## tetragonal SrMoO4
DFT-HSE06 results
theoretical widest gap near the Fermi level: 5.219 eV
theoretical gap between filled and empty levels: 5.219 eV

## tetragonal K2TaNbO6 (I4mm, tetragonal)
DFT-r2SCAN results
theoretical widest gap near the Fermi level: 2.243 eV
theoretical gap between filled and empty levels: 2.243 eV
experiment: KTa0.5Nb0.5O3 (alloy): band gap = 3.6 eV

## monoclinic CdSnPSb (Cc, monoclinic), Ag substitutional on Cd (Ag_Cd), 10% Ag
DFT-HSE06 results
theoretical widest gap near the Fermi level: 0.484 eV
theoretical gap between filled and empty levels: 0.000 eV

## trigonal W2S2SeTe (P3m1, trigonal), I substitutional on Te (I_Te) (site 2 of 2), 1 in 6
M05-2X results
remark: doubtful
theoretical widest gap near the Fermi level: 2.052 eV
theoretical gap between filled and empty levels: 2.052 eV
net spin moment of the cell: 1 μB

## trigonal Pb6S5Se (P-3m1, trigonal), neutral Pb vacancy (V_Pb) (site 3 of 3), 36-atom cell
AK13 results
theoretical widest gap near the Fermi level: 1.786 eV
theoretical gap between filled and empty levels: 0.000 eV

## chalcopyrite CuInTe2, Au substitutional on In (Au_In), 1 in 8
DFT-HSE06 results
theoretical widest gap near the Fermi level: 0.785 eV
theoretical gap between filled and empty levels: 0.000 eV
experiment: undoped CuInTe2 (chalcopyrite, I-42d): band gap = 0.95 eV (298 K)

## monoclinic Mg3Y2Si3N8 (Pm, monoclinic)
DFT-HSE06 results
theoretical widest gap near the Fermi level: 2.362 eV
theoretical gap between filled and empty levels: 2.362 eV

## monoclinic Ga6Al2N5P3 (Pm, monoclinic), neutral Ga vacancy (V_Ga) (site 6 of 6), 32-atom cell
DFT-HSE06 results
theoretical widest gap near the Fermi level: 0.434 eV
theoretical gap between filled and empty levels: 0.000 eV

## Ba2ZnNAs (P21/m), Cu substituting for Zn, 1 in 8
DFT-HSE06 results
theoretical widest gap near the Fermi level: 1.021 eV
theoretical gap between filled and empty levels: 0.000 eV

## monoclinic Ga4AlP4Sb (Cm, monoclinic)
DFT-HSE06 results
theoretical widest gap near the Fermi level: 1.426 eV
theoretical gap between filled and empty levels: 1.426 eV

## chalcopyrite CuBSe2 (I-42d, tetragonal), Pd substitutional on Cu (Pd_Cu), 10% Pd
DFT-HSE06 results
remark: doubtful
theoretical widest gap near the Fermi level: 1.027 eV

## rhombohedral YScO3 (R3, rhombohedral), Ti substitutional on Sc (Ti_Sc) (site 2 of 2), 1 in 8
WC results
theoretical widest gap near the Fermi level: 3.503 eV
theoretical gap between filled and empty levels: 0.292 eV
experiment: YScO3 (phase not stated): band gap = 5.8 eV (film, co-sputtered on Ge)

## Ca3V2O8 (C2/m), W substituting for V, 1 in 8
DFT-HSE06 results
remark: doubtful: the cell isn't fully relaxed
theoretical widest gap near the Fermi level: 2.952 eV
theoretical gap between filled and empty levels: 2.173 eV
net spin moment of the cell: 1 μB
largest spin moment on one atom: 0.760 μB
experiment: undoped Ca3V2O8 (R3c): optical gap = 3.55 eV (powder, UV-vis diffuse reflectance onset)

## tetragonal AgCuAsO4 (I-4, tetragonal), neutral Ag on the Cu site (Ag_Cu), 28-atom cell
B3LYP results
remark: doubtful
theoretical widest gap near the Fermi level: 1.413 eV
theoretical gap between filled and empty levels: 1.413 eV
net spin moment of the cell: 2.001 μB

## monoclinic GeS2 (Pc, monoclinic)
DFT-HSE06 results
theoretical widest gap near the Fermi level: 3.638 eV
theoretical gap between filled and empty levels: 3.638 eV
experiment: GeS2 (amorphous, glass): optical gap = 3.2 eV (approximate)

## Hf3SiO8 (P-43m)
DFT-HSE06 results
theoretical widest gap near the Fermi level: 6.037 eV
theoretical gap between filled and empty levels: 6.037 eV